First-principles data

trigonal Mg3Se2Te in P-3m1, No. 164 | DFT (PBEsol) | lattice constant a: 3.964 Å | unit-cell edge length c: 9.710 Å
(11-20) trigonal In2NAs surface in P3m1, No. 156, 7.7 Å film | PET-OMat-S (machine-learned potential) | surface energy σ: 0.21 J/m^2
ordered Mg0.5Zn0.5Se, (11-20)-oriented film, about 8 Å thick | DFT (PBEsol) | valence band maximum below the vacuum level: 6.05 eV
TiSnO4 in Cmmm | r2SCAN meta-GGA | V/N: 11.3 Å3/atom
tetragonal KLaTi2O6 in P4/mmm, No. 123, neutral La vacancy (VLa), 40-atom cell | DFT (PBE) | average nearest-neighbor outward relaxation at the defect site: 0.097 Å | maximum change in position of a host atom: 0.121 Å
Sr2SnS4 in Ama2, neutral S-on-Sn antisite, 28-atom cell, from the pure elements | DFT (PBEsol) (remark: doubtful: it includes the strain energy of another functional's geometry) | energy of formation: 2.70 eV
CdGa2GeN4 in I-4, neutral Ga-on-Ge antisite, 32-atom cell, from the pure elements | DFT (PBEsol) | energy of formation: 1.04 eV
monoclinic ordered Ge0.75Si0.25O2 in P2/m, No. 10, F on the O site (FO) (site 2 of 4), 6.25% F | DFT (PBE) | computed widest band gap in the vicinity of the Fermi level: 1.175 eV | computed HOMO-LUMO energy gap ΔE_HL: 0.000 eV
monoclinic Cd2P3 in C2/m, No. 12 | DFT (PBEsol) | DOS within ~0.4 eV of E_F: 0.300 states/eV per atom
trigonal ScAgSn in P31m, No. 157, neutral Sc-on-Sn antisite (ScSn) (next to 6 Ag and 3 Sc), 27-atom cell | DFT (PBEsol) | DOS within ~0.4 eV of E_F: 0.559 states/eV per atom
WMo3Te3S2Se3 in Pm | LAK (remark: doubtful) | harmonic mean of the directional hole effective masses: 1.134 m₀
monoclinic HfSnGeSi3N8 in Pm, No. 6 | DFT (PBE) | V/N: 12.9 Å3/atom
monoclinic GeSiN2O in Cm, No. 8, neutral O vacancy (VO) (next to 2 Si), 30-atom cell | r2SCAN meta-GGA | computed widest band gap in the vicinity of the Fermi level: 3.848 eV | computed HOMO-LUMO energy gap ΔE_HL: 3.848 eV
rhombohedral ordered In0.5AlGa0.5O3 in R3, No. 146 | DFT (PBEsol) | stiffness matrix element C44: 91.20 GPa | largest normal-mode wavenumber at the simulation cell's Brillouin-zone center: 677.8 cm-1 | formation energy referenced to the R3 phases of InAl3O6 and InGa3O6: 11.16 meV per atom | polycrystalline Poisson's ratio ν (Hill average): 0.293 | polycrystalline longitudinal sound velocity: 7.813 km s⁻¹ | polycrystalline transverse sound velocity: 4.231 km s⁻¹
monoclinic ordered AlP0.5Sb0.5 in Cm, No. 8 | revPBE (remark: doubtful: it includes the strain energy of another functional's geometry) | heat of formation: -0.36 eV/atom
rhombohedral MgZnHfSnO6 in R3, No. 146 | WC (remark: doubtful: it includes the strain energy of another functional's geometry) | formation energy referenced to the R3 phases of Zn2HfSnO6 and Mg2HfSnO6: 1.275 meV per atom
chalcopyrite beryllium silicon nitride, neutral N interstitial (N(i)), 32-atom cell, from the pure elements | SevenNet-l3i5 (machine-learned potential) (remark: doubtful) | energy of formation: 4.80 eV
rhombohedral YLuAsBi in R3m, No. 160 | DFT (PBEsol) | DOS within ~0.2 eV of E_F: 0.190 states/eV per atom | average electron speed at the Fermi level: 6.834 10⁵ m/s
(11-20) CuPt-ordered In0.5Ga0.5As surface in R3m, No. 160, 10.4 Å film | DFT (PBEsol) | nearest-neighbor distance averaged over all atoms: 2.486 Å | film thickness t from the outermost nuclear positions: 9.059 Å | separation of the closest pair of atoms: 2.428 Å
rhombohedral ZrRuN2 in R-3m, No. 166 | DFT (PBEsol) | heat of formation: -0.91 eV/atom
rock-salt thallium chloride in Fm-3m, No. 225 | MACE-MPA-0 (machine-learned potential) | V/N: 35.0 Å3/atom; vs experimental value: TlCl (Pm-3m): volume = 29.68 Å³/atom (diffraction)
(001) orthorhombic iron tetraboride surface in Pnnm, No. 58, 7.5 Å film | DFT (PBE) (remark: doubtful) | computed E_gap: 0.00 eV; vs experimental value: bulk FeB4 (Pnnm): band gap = 0 eV (a metal, no gap)
Au in Fm-3m, (111) surface, 9.4 Å film | PW91 (remark: doubtful: it includes the strain energy of another functional's geometry) | surface energy σ: 0.68 J/m^2; vs experimental value: Au (Fm-3m): mean surface energy = 1.4 J/m² (solid-vapor)
C14 YOs2 in P63/mmc, Hf substituting for Y, 1 in 12 | DFT (PBEsol) | lattice constant a: 5.242 Å | unit-cell edge length c: 8.785 Å | average bond length at the dopant site (16 nearest neighbors): 3.103 Å | relative variation of the volume per atom: -0.570 %
(11-20) WC-type niobium nitride surface, 10.3 Å film | r2SCAN meta-GGA | DOS within ~0.2 eV of E_F: 0.445 states/eV per atom
orthorhombic CoPd2Ni3 in Amm2, No. 38 | DFT (PBE) | lattice constant a: 3.752 Å | unit-cell edge length b: 3.748 Å | unit-cell edge length c: 10.66 Å | volumetric mass density: 9.920 g/cc | nearest-neighbor distance averaged over all atoms: 2.507 Å | separation of the closest pair of atoms: 2.433 Å
orthorhombic CsCNS in Pnma, No. 62, Sb on the S site (SbS), 25% Sb | r2SCAN+D3(BJ)-ATM | computed widest band gap in the vicinity of the Fermi level: 2.329 eV | computed HOMO-LUMO energy gap ΔE_HL: 0.437 eV
monoclinic ordered LaTa0.5Nb0.5O4 in P2, No. 3, neutral O vacancy (VO) (site 4 of 4), 24-atom cell | r2SCAN meta-GGA | maximum change in position of a host atom: 0.301 Å
(110) orthorhombic Fe2CoNi surface in Pmmm, No. 47, 8.1 Å film | DFT-LDA (remark: doubtful: it includes the strain energy of another functional's geometry) | surface energy σ: 3.06 J/m^2
4H-gallium selenide, Fe on the Ga site (FeGa) (site 1 of 4), 4.17% Fe | PBE+D3(BJ) (remark: doubtful: the moment doesn't fit the electron count, so bands are partly filled on this k-mesh) | net magnetic moment of the simulation cell (spin only): 4.125 μB | largest local spin magnetic moment μ_spin: 3.115 μB
NbWSe4, 2D sheet | DFT (PBEsol) | WF: 5.41 eV
monoclinic Zr3PtS4Te4 in Pm, No. 6, neutral S vacancy (VS) (site 3 of 4), 24-atom cell | rVV10 | DOS within ~0.4 eV of E_F: 0.385 states/eV per atom